Computed values

Within PET-OMat-S (machine-learned potential), CeHfN2 (P4/mmm) is found to have a stiffness matrix element C44 of 102.3 GPa, a Poisson's ratio (Hill) of 0.278, a polycrystalline longitudinal elastic wave velocity vl of 5.637 km s⁻¹, a shear sound speed (polycrystalline) of 3.127 km s⁻¹ and a Debye temperature (elastic) of 432.4 K.
Ga2AlPAs2 (P3m1) was studied in PBEsol, where its E_f equals -0.39 eV/atom.
Within PBEsol, SrCd4S5 (R-3m) (remark: doubtful) is found to have a harmonic mean of the directional hole effective masses of 0.544 m_0.
Within optB88-vdW, ZrVSi2 (Pmmm) is found to have a DOS near EF (about ±0.2 eV) of 0.733 states/eV per atom and a mean Fermi speed of 3.782 10⁵ m/s.
As measured, GaAl3N4 (alloy, P63mc) has a band gap of 5.2 eV (film, doped, 295 K, photoluminescence). Within PBE0@PBE, GaAl3N4 (Pm) (ε_[100] = -2%, uniaxial) is found to have a theoretical band gap Eg of 5.37 eV.
CeCu2Ge2 (I4/mmm) was studied in LDA, where its total magnetic moment per atom equals 0.12 μB/atom.
Cu2InGaO4 (C2/m) (ε_[001] = -1%, uniaxial) was studied in LDA, where its electron effective mass equals 0.46 m_0.
InAlO3 (R32) was studied in PBE, where its volume per atom equals 10.9 Å3/atom.
Within LDA, CdZnSe2 (P3m1) is found to have an electron effective mass of 0.07 m_0.
Within PET-MAD-S 1.6 (machine-learned potential), YPd3Ge (P4mm) (+3% biaxial strain in the (001) plane, other dimensions held) is found to have an elastic strain energy of 23.15 meV/atom and a direction-averaged in-plane stress σip (positive for tension) of 6.313 GPa.
Within WC, matlockite (PbFCl) (P4/nmm) (+3% equibiaxial strain in (001)) is found to have an electron effective mass of 0.45 m_0.
As measured, BP (F-43m) has a highest zone-centre phonon of 794 cm⁻¹ (zinc blende, 300 K, Raman scattering). Within PBEsol, zinc blende BP (F-43m) (remark: without LO-TO splitting) is found to have a highest phonon wavenumber at q = 0 (without LO–TO splitting) of 827 1/cm.